RbSbF6 in R-3, (11-20) surface, 15.5 Å film / r2SCAN+D3(BJ)-ATM / ionization potential: 10.19 eV
PbSn₂O₄ in P4₂/mbc / MACE-MPA-0 (machine-learned potential) / energy of formation: -1.28 eV per atom
GeSi₄C in Imm2, (010)-oriented surface, 5.5-Å-thick slab / revPBE (remark: doubtful: it includes the strain energy of another functional's geometry) / surface energy: 1.30 J/m²
Ti₂ZrBa₃O₉ in Cmm2 / PBEsol / lattice constant a: 5.697 Å / lattice constant b: 17.10 Å / lattice constant c: 4.159 Å
AlGaInAs₃ in P3m1, (11-20)-oriented surface, 8.1-Å-thick slab / PBEsol (remark: doubtful: it includes the strain energy of another functional's geometry) / surface energy: 0.62 J/m²
MgZn3O4 in Pm-3m / PBEsol / volume: 9.6 Å³ per atom
V₈MoNbSi₆ in I-42m / PET-MAD-S 1.6 (machine-learned potential) / volume: 13.5 Å³ per atom
ZB GaAs / r2SCAN / volume: 22.7 Å³ per atom [expt.: volume = 22.59 Å³/atom (diffraction)]